Simulation summary

Pt4Ni4Ge3Sn5 (space group Pm) | DFT (PBEsol) | computed band gap 0.0 eV
As2 Ge2 Te5 (space group P-3m1, No. 164), under uniaxial strain of +1% in the [11-20] direction | PBE0@PBE (remark: doubtful: the k-points may have missed a band edge, or a crossing of bands) | computed band gap 1.0 eV
O2 Si1 (space group C2221, No. 20), under biaxial strain of +1% in the (001) plane | DFT (PBEsol) | computed band gap 5.7 eV [expt.: unstrained O2 Si1 (amorphous, fused silica): band gap 8.9 eV]
In4Se3S (space group P-3m1), P-3m1 order with 17% unlike pairs | PBE0@PBE | computed band gap 1.7 eV
Co2 Fe2 N1 (space group P4/mmm, No. 123), under 2.5 GPa | optB88-vdW | computed band gap 0.0 eV
Zn3SSe2 (space group P3m1) | GW (G0W0@LDA) | computed band gap 1.8 eV
Mg1 O1 S1 Sr1 (space group R3m, No. 160), under 4 GPa | DFT (PBEsol) | computed band gap 2.2 eV
ordered Ga0.5Al1.5O3 (space group R-3, No. 148) | PW91 | computed band gap 4.5 eV [expt.: Ga0.5Al1.5O3 (alloy, R-3c): band gap 7.88 eV (film, XPS energy-loss onset)]
Nb1 Te4 W1 (space group Pmn21, No. 31), under biaxial strain of +2.4% in the (100) plane | PBE+D3(BJ) | computed band gap 0.0 eV
Mo1 Ta1 (space group R-3m, No. 166), under biaxial strain of +4.5% in the (0001) plane | rev-vdW-DF2 | computed band gap 0.0 eV
Pb1 S3 Zr1 (space group Pnma, No. 62) | HSE06@PBE | computed band gap 2.3 eV
C2 Te1 Zn5 (space group P-62m, No. 189), under biaxial strain of -3% in the (0001) plane | HSE03 | computed band gap 0.5 eV
Al3 As1 Sb2 (space group I-4m2, No. 119) | r2SCAN meta-GGA | computed band gap 1.3 eV
Bi1 In1 Se2 Te1, isolated sheet | GLLB-SC | computed band gap 1.6 eV
Cu5 Ir1 Ti3 W1 (space group Amm2, No. 38), under 8 GPa | LAK | computed band gap 0.0 eV
Br2 F1 Na1 (space group P4/mmm, No. 123) | DFT (PBEsol) | computed band gap 0.4 eV
Al4 Cu3 Li1 O8 (space group C2, No. 5) | DFT (PBE) | computed band gap 1.2 eV
GaAl2P3 (space group I-4m2), on the lattice of GaAl2As3 | DFT (PBE) | computed band gap 1.4 eV
Mo1 Nb1 S4 (space group P-6m2, No. 187), under biaxial strain of +2% in the (0001) plane | GFN1-xTB (tight binding) | computed band gap 0.0 eV
B1 PbTe, under biaxial strain of -0.5% in the (001) plane | DFT-LDA | computed band gap 0.5 eV [expt.: unstrained PbTe (cubic, Fm-3m): band gap 0.29 eV (300 K)]
LiC (space group Immm), +3% biaxial strain in the (001) plane | HSE06@PBE | computed band gap 4.7 eV
Ge1 N2 O1 Si1 (space group Cm, No. 8) | BLYP | computed band gap 3.3 eV
MnSnTa2O8 (space group C2/m), spins ferromagnetic | r2SCAN meta-GGA | computed band gap 1.6 eV
Sn1 Te1 (space group Fm-3m, No. 225), lattice fixed to that of GeTe | HSE06 hybrid DFT | computed band gap 0.0 eV [expt.: Sn1 Te1 (phase not stated): band gap 0.3 eV (8e+20 carriers per cm³, 4.2 K, p-type, tunnelling)]